Q: What does r2SCAN give for Mo3O7F2 (Amm2)?
A: The average volume per atom is 14.1 Å³ per atom.

Task: estimate the HSE06 result for Al6MoO12 (No. 148).
Answer: average volume per atom 8.8 Å³ per atom

Q: What does r2SCAN+rVV10 give for rhombohedral O3PbZr (No. 160)?
A: The average volume per atom is 14.6 Å³ per atom.
As measured, O3PbZr (Pbam) has a volume of 14.25 Å³/atom (300 K, diffraction).

Q: What does r2SCAN give for BiSn2Sr (No. 123)?
A: The average volume per atom is 30.0 Å³ per atom.

Q: What does r2SCAN give for YbGaC3 (P6/mmm)?
A: The average volume per atom is 13.4 Å³ per atom.

Q: What does r2SCAN give for Ti4C3O (Pm-3m)?
A: The average volume per atom is 9.9 Å³ per atom.

Q: What does PBEsol give for MoSi4Ti (No. 123)?
A: The average volume per atom is 13.6 Å³ per atom.

Q: What does r2SCAN+rVV10 give for As4Hg3O8 (No. 14)?
A: The average volume per atom is 16.9 Å³ per atom.

Task: estimate the HSE06 result for Na3CuH4 (I-42m).
Answer: average volume per atom 13.5 Å³ per atom

Q: What does r2SCAN give for ordered Mg0.5Hg0.5SiAs2 (No. 82)?
A: The average volume per atom is 23.7 Å³ per atom.

Q: What does r2SCAN+rVV10 give for beta-SSn (No. 63)?
A: The average volume per atom is 23.9 Å³ per atom.
When SSn (Pnma) is measured, the volume is 24.31 Å³/atom (diffraction).

Q: What does r2SCAN+rVV10 give for LuCu (Cmcm)?
A: The average volume per atom is 19.4 Å³ per atom.